DFT results

ordered Sn0.5Si0.25Ge0.25O2 (space group Immm, orthorhombic) | GGA-PBE | volume: 10.8 Å³/atom
VSnSe4 (space group P2/m) | rev-vdW-DF2 | volume: 23.1 Å³/atom
ordered Bi2Sn1.5Ge0.5O7 (space group R-3m, rhombohedral) | SevenNet-l3i5+D3(BJ) (machine-learned potential) | volume: 13.4 Å³/atom
Hf2TiSnS8 (space group Cm, monoclinic) | PBE+D3(BJ) | volume: 21.1 Å³/atom
rhombohedral ZnIn2S4 (space group R3m, rhombohedral) | PBE+D3(BJ) | volume: 22.7 Å³/atom; vs experiment: volume = 22.65 Å³/atom (diffraction)
ordered SnPbS0.5SeTe0.5 (space group Pmmm, orthorhombic) | DFT-LDA | volume: 26.9 Å³/atom
ordered In0.5Ga0.5Sb (space group P3m1, trigonal) | GGA-PBEsol | volume: 31.5 Å³/atom
Li4H8O4IBr2Cl (space group Pm, monoclinic) | MACE-MPA-0 (machine-learned potential) | volume: 13.9 Å³/atom